When Pb2SeS in R-3m (1 + 1 superlattice) is calculated with B3LYP, the calculated band gap Eg is 1.47 eV. Measurements on PbS0.5Se0.5 (alloy, Fm-3m) find a band gap of 0.33 eV (300 K).
When ordered MgSi₀.₅Ge₀.₅O₃ in Amm2, No. 38 (2 + 2 superlattice) is calculated with DFT-PBEsol, the calculated band gap Eg is 3.51 eV.
When BiGeInSe in P3m1, No. 156 is calculated with B3LYP (remark: doubtful: the result may owe much to the strain of another method's geometry), the calculated band gap Eg is 0.92 eV.
When Al₂NbO₈V in Pmma, No. 51 (2 + 2 superlattice) is calculated with DFT-HSE06, the calculated band gap Eg is 4.63 eV.
When an atomically thin sheet of CaClSTl (two layers, parallel, Tl over S) is calculated with r²SCAN+rVV10, the calculated band gap Eg is 1.17 eV.
When Hg₄Mg₂S₄SeTe in Cm, No. 8 is calculated with DFT-PBEsol, the calculated band gap Eg is 0.26 eV.
We ran HISS on MnCrB4 in P6/mmm (2 + 2 superlattice) and found that its calculated band gap Eg is 0.00 eV.
We ran r²SCAN+rVV10 on LaAuIn3 in I4mm and found that its calculated band gap Eg is 0.00 eV.